Simulation summary

formula & space group & case & theory & remark & result & expt. \\
\hline
Sc2GaAlN4 & P4/mmm & +2.4% biaxial strain in the (001) plane, other dimensions held & HLE16 & - & calculated E$_{g}$ (direct) 0.791 eV & - \\
Na2TeO3 & P321 & - & DD-r²SCANH & - & calculated E$_{g}$ (direct) 6.231 eV & - \\
Li$_{2}$GeO$_{3}$ & Cc & - & TASK & - & calculated E$_{g}$ (direct) 5.513 eV & Li2GeO3 (Cmc21): optical gap 6.0 eV \\
Mg4CdS5 & I-4m2 & - & PBEsol & - & calculated E$_{g}$ (direct) 2.591 eV & - \\
In3Al2P4Sb & Imm2 & - & PBEsol & - & calculated E$_{g}$ (direct) 0.603 eV & - \\
NaGeH$_{3}$ & R3m & - & QSGW & - & calculated E$_{g}$ (direct) 4.616 eV & - \\
MgCd$_{4}$O$_{5}$ & I4/m & -2% biaxial strain in the (100) plane & HSE06 & - & calculated E$_{g}$ (direct) 2.713 eV; direction-averaged in-plane stress σ$_{ip}$ (positive for tension) -4.739 GPa & - \\
BaCdO$_{2}$ & P3$_{1}$21 & - & SCAN+rVV10 & - & calculated E$_{g}$ (direct) 2.021 eV & - \\
GaPOS$_{3}$ & P1 & - & vdW-DF & - & calculated E$_{g}$ (direct) 2.621 eV & - \\
Mg$_{5}$SSe$_{3}$Te & R3m & - & HSE06 & - & calculated E$_{g}$ (direct) 2.330 eV & - \\
Si$_{3}$Ge$_{2}$Sn & I-4m2 & at 2 GPa & LDA & doubtful: the gap is so narrow that the bands may be crossed or inverted & calculated E$_{g}$ (direct) 0.119 eV & - \\
TlCdFBr$_{2}$ & P2$_{1}$/m & +0.5% biaxial strain in the (001) plane & r²SCAN+rVV10 & - & calculated E$_{g}$ (direct) 3.680 eV & - \\
Cu$_{2}$SnTe$_{3}$ & Imm2 & +0.8% biaxial strain in the (001) plane & HSE06 & doubtful & calculated E$_{g}$ (direct) 0.279 eV & - \\
Rb$_{2}$KTeH & P4/mmm & +1% uniaxial strain along [100] & HSE06 & - & calculated E$_{g}$ (direct) 3.428 eV & - \\
In3GaS4 & Cmcm & - & LDA & doubtful: it relaxed to a cell whose proportions differ from the given one's by over 8% & calculated E$_{g}$ (direct) 0.068 eV & - \\
MgCd$_{2}$HgS$_{4}$ & P3m1 & - & r²SCAN+D3(BJ) & - & calculated E$_{g}$ (direct) 1.197 eV & - \\